Computed values

cubic TiRuTe in #216 (gap: HSE06, wavelength: 1550, thickness: 500) was studied in r2SCAN+rVV10 with independent particles and HSE06's gap, where absorption reaches 1 per μm (remark: by direct transitions alone, 0.43 eV above the indirect gap), where its optical absorption edge taken at α = 1 μm⁻¹ equals 2.10 eV.
CsSnCl3 in R3m was studied in r2SCAN+rVV10, where its cell volume per atom equals 34.0 A^3/atom. Experimentally, CsSnCl3 (Pm-3m) has a volume of 33.35 Å³/atom (diffraction).
rhombohedral MoOS in #160 was studied in HSE06, where its computed lowest direct bandgap equals 2.47 eV.
Within r2SCAN, orthorhombic Cr₃BeSiB₄ in #44 is found to have a theoretical density of 5.19 g/cm3, a ΔE vs. competing phases of 14 meV/atom, an E_coh of 5.17 eV per atom and a D(EF) of 0.28 per eV per atom.
The (110) face of orthorhombic ZnIn₂SnN₄ in #31 was studied in r2SCAN+rVV10, where its ionization potential equals 5.54 eV.
Cs4ZnP2 in R-3m (temperature: 300) was studied in r2SCAN, where its lattice thermal conductivity along the most conductive direction at 300 K (BTE, r2SCAN) equals 0.62 W m-1 K-1, its r2SCAN-BTE orientationally averaged lattice thermal conductivity at 300 K in the isotopically pure limit equals 0.59 W m-1 K-1, its r2SCAN BTE 4ph share of heat-carrying phonon scattering at T = 300 K equals 15.3 %, its phonon mean free path at which the normalized cumulative κL reaches 0.5 (BTE with r2SCAN, T = 300 K) equals 14.0 nm, its κ_lat along the a axis at 300 K from the phonon Boltzmann equation in r2SCAN equals 0.62 W m-1 K-1 and its κph(300 K) parallel to b from the Peierls–Boltzmann equation at the r²SCAN level equals 0.62 W m-1 K-1.
Within Ziman's formula (on r2SCAN's electron-phonon coupling, with PBEsol's spin-orbit correction), tetragonal Ta₂NbRe₂ in #139 (spin-orbit: if heavy) is found to have a temperature coefficient of the phonon-limited resistivity at 300 K (r2SCAN, with any spin-orbit correction) of 0.370 % per K.
Within r2SCAN, rhombohedral Sc₂BiSe in #166 is found to have a cell volume per atom of 23.6 A^3/atom.
Within r2SCAN, orthorhombic Tm₂HfN₃ in #71 is found to have a ΔR between polarizations at 555 nm of 9 points.
Within PBEsol, the (001) face of tetragonal TiPt₄Zn₂Al in #123 is found to have an E_surf of 1.80 J/m^2.
rhombohedral AlO₂H in #166 was studied in r2SCAN, where its cell volume per atom equals 7.6 A^3/atom. In the lab, AlO2H (Pnma) shows a volume of 7.38 Å³/atom (diffraction).
tetragonal Sr₄Sb₂Se in #122 was studied in r2SCAN+rVV10, where its theoretical density equals 4.76 g/cm3, its ΔE vs. competing phases equals 9 meV/atom and its E_coh equals 3.87 eV per atom.
orthorhombic GeTe in #36 was studied in HSE06 with spin-orbit coupling, where its HSE06 direct–fundamental gap difference including SOC equals 0.51 eV and its HSE06 energy gap without minus with spin-orbit interaction equals 0.13 eV.
Within PBEsol, with HSE06's band energies, chalcopyrite CuBTe₂ (carriers: holes) is found to have a percentage of hole resistivity due to acoustic phonon scattering (rounded to the nearest 5%) of 20 % and a density of states effective mass m*d of holes from HSE06 bands of 0.38 m_e.
Within AMSET without the carriers' screening of phonons (r2SCAN's bands fitted to HSE06's, with spin-orbit coupling), orthorhombic TlCuHfSe₃ in #63 (temperature: 600, bands: hse06, carriers: electrons, doping: 19) is found to have an AMSET thermopower at n = 10¹⁹ cm⁻³ and T = 600 K of -510 uV/K, an n-type PF_max at 600 K calculated with AMSET of 20.2 μW/(cm K²), an n-type PF_max at 600 K (AMSET, best axis) of 54.8 μW/(cm K²), an n-type power factor anisotropy at 600 K (AMSET, best-axis peak over worst-axis value at the same doping) of 32.2 and a maximum figure of merit zT under electron doping at 600 K using an assumed lattice thermal conductivity of 0.79.
Within HSE06, monoclinic Lu₂Mo₄O₁₅ in #14 is found to have a net magnetization of 0.00 μB per atom.